Calculated properties

delta-HAlO<sub>2</sub> (space group #31), (001) in-plane biaxial strain of +1.5%
functional: r²SCAN+rVV10
remark: doubtful
orientationally averaged effective hole mass (harmonic average): 1.159 m₀

CaMg<sub>2</sub>Bi<sub>2</sub> (space group #164)
functional: PBEsol
orientationally averaged effective hole mass (harmonic average): 0.092 m₀
expt.: hole mass = 0.46 m_e (single crystal, density-of-states mass from room-temperature Seebeck and Hall data)

ordered ZnSe<sub>0.5</sub>Te<sub>0.5</sub> (space group #115)
functional: r²SCAN+rVV10
orientationally averaged effective hole mass (harmonic average): 0.248 m₀

ordered CdS<sub>0.5</sub>Se<sub>0.5</sub> (space group #115), -2.4% biaxial (001) strain at constant perpendicular cell length
functional: revTPSS
orientationally averaged effective hole mass (harmonic average): 0.244 m₀
strain energy: 12.20 meV atom⁻¹
mean biaxial stress (tension positive): -2.917 GPa

O3-NaScO2 (space group R-3m), +2% biaxial strain in the (0001) plane
functional: PW91
remark: doubtful
orientationally averaged effective hole mass (harmonic average): 2.256 m₀

NaAsCO (space group R3m)
functional: PBEsol
orientationally averaged effective hole mass (harmonic average): 1.433 m₀

GaAl<sub>2</sub>N<sub>3</sub> (space group #139), (100) in-plane biaxial strain of -2.25%
functional: LDA
remark: doubtful
orientationally averaged effective hole mass (harmonic average): 0.687 m₀

cubic K3Bi (space group Fm-3m)
functional: GLLB-SC
orientationally averaged effective hole mass (harmonic average): 0.583 m₀

Ca<sub>2</sub>PI (space group #166)
functional: mBJ
orientationally averaged effective hole mass (harmonic average): 0.921 m₀

rock-salt CsBr (space group Fm-3m)
functional: r2SCAN
remark: doubtful
orientationally averaged effective hole mass (harmonic average): 1.655 m₀

ordered Ge<sub>0.25</sub>Si<sub>0.75</sub> (space group #156), (0001) in-plane biaxial strain of +0.8%
functional: GFN1-xTB (tight binding)
orientationally averaged effective hole mass (harmonic average): 0.315 m₀
strain energy: 1.530 meV atom⁻¹
mean biaxial stress (tension positive): 1.355 GPa

CaCN2 (space group R-3m)
functional: r2SCAN
orientationally averaged effective hole mass (harmonic average): 0.870 m₀

fluorite CdF2 (space group Fm-3m), on the lattice of CaF2
functional: LDA
orientationally averaged effective hole mass (harmonic average): 2.795 m₀

ordered Ga<sub>0.5</sub>Al<sub>0.5</sub>P (space group #115)
functional: PBEsol
orientationally averaged effective hole mass (harmonic average): 0.274 m₀

zinc-blende CdTe (space group F-43m)
functional: mBJ
orientationally averaged effective hole mass (harmonic average): 0.296 m₀
expt.: hole mass = 0.66 m_e (zincblende)

TlCl (space group #225)
functional: r2SCAN
orientationally averaged effective hole mass (harmonic average): 0.477 m₀
expt.: TlCl (CsCl structure, Pm-3m): hole mass = 0.58 m_e (along parallel, polaron mass, X point)

half-Heusler TiNiSn, at 2.5 GPa
functional: MS2
orientationally averaged effective hole mass (harmonic average): 0.870 m₀

CsRbO6Br2 (space group R3m)
functional: WC
orientationally averaged effective hole mass (harmonic average): 1.394 m₀
maximum zone-centre vibrational frequency of the computational cell: 743.9 1/cm
enthalpy of mixing ΔH<sub>mix</sub> from the R3m end members RbO<sub>3</sub>Br and CsO<sub>3</sub>Br: 3.533 meV atom⁻¹

VFeP (space group #216)
functional: LDA
remark: doubtful: the gap is so narrow that the bands may be inverted
orientationally averaged effective hole mass (harmonic average): 0.991 m₀

ordered Sc<sub>0.5</sub>Al<sub>0.5</sub>N (space group #160)
functional: PBEsol
remark: doubtful
orientationally averaged effective hole mass (harmonic average): 2.224 m₀

Cs2AgSbCl6 double perovskite (space group Fm-3m), at 4 GPa
functional: PW91
orientationally averaged effective hole mass (harmonic average): 0.339 m₀

Al<sub>3</sub>AsSb<sub>2</sub> (space group #156)
functional: WC
orientationally averaged effective hole mass (harmonic average): 0.177 m₀

KCuTe (space group #129)
functional: PBEsol
remark: doubtful
orientationally averaged effective hole mass (harmonic average): 0.315 m₀

rock-salt BaSe, -1.5% [110] uniaxial strain, lateral dimensions fixed
functional: PBEsol+SOC
orientationally averaged effective hole mass (harmonic average): 0.396 m₀